DFT results

When Pb2CdI6 in P-31m, no. 162 (biaxially strained by -0.75% in the (0001) plane) is calculated with HSE06+D3, the volume is 41.8 A^3/atom.

When SiSSe in Ima2, no. 46 is calculated with SCAN+rVV10 (remark: doubtful: it relaxed to a cell whose proportions differ from the given one's by over 8%), the volume is 26.4 A^3/atom.

We ran PBEsol on InScO3 in R3c, no. 161 and found that its volume is 12.2 A^3/atom.

Experimentally, TaPt2 (Cmcm) has a volume of 15.90 Å³/atom (diffraction). We ran MACE-MPA-0 (machine-learned potential) on TaPt2 in Cmcm, no. 63 and found that its volume is 16.3 A^3/atom.

We ran PET-OMAD-S (machine-learned potential) on ordered Ga0.25Sc0.25Al0.5N in Cm, no. 8 and found that its volume is 9.3 A^3/atom.

When ordered HgS0.25Se0.5Te0.25 in P-4m2, no. 115 is calculated with HSE06, the volume is 30.0 A^3/atom.

We ran rev-vdW-DF2 on V3S2 in I4/mmm, no. 139 and found that its volume is 14.7 A^3/atom.

When ordered Sr0.5Ca0.5Cd in Fm-3m, no. 225 is calculated with r2SCAN, the volume is 30.4 A^3/atom.

Experiment gives unstrained Y2GeO5 (C2/c) a volume of 14.09 Å³/atom (300 K, diffraction). We ran r2SCAN on Y2GeO5 in Cmc2_1, no. 36 (biaxially strained by +1% in the (001) plane) and found that its volume is 13.6 A^3/atom.

Experimentally, HfPtSi (Pnma) at ambient pressure has a volume of 15.91 Å³/atom (diffraction). When HfPtSi in F-43m (at 7.5 GPa) is calculated with r2SCAN, the volume is 17.9 A^3/atom.

When SrAl2Ge2O8 in P-3, no. 147 is calculated with PET-OMat-S (machine-learned potential), the volume is 15.1 A^3/atom.

We ran r2SCAN on LiYPdSn in F-43m, no. 216 and found that its volume is 18.9 A^3/atom.

We ran r2SCAN on ordered GaAs0.75P0.25 in P-43m, no. 215 and found that its volume is 22.1 A^3/atom.

We ran PBEsol on Pb3Sn3SeS5 in Cm (+1.5% biaxial strain in the (100) plane) and found that its volume is 26.2 A^3/atom.

When Y3NiIn2Al3 in P-62m, no. 189 is calculated with r2SCAN, the volume is 21.4 A^3/atom.

When Al3BiSb2O6 in C2/m, no. 12 is calculated with HSE06, the volume is 13.0 A^3/atom.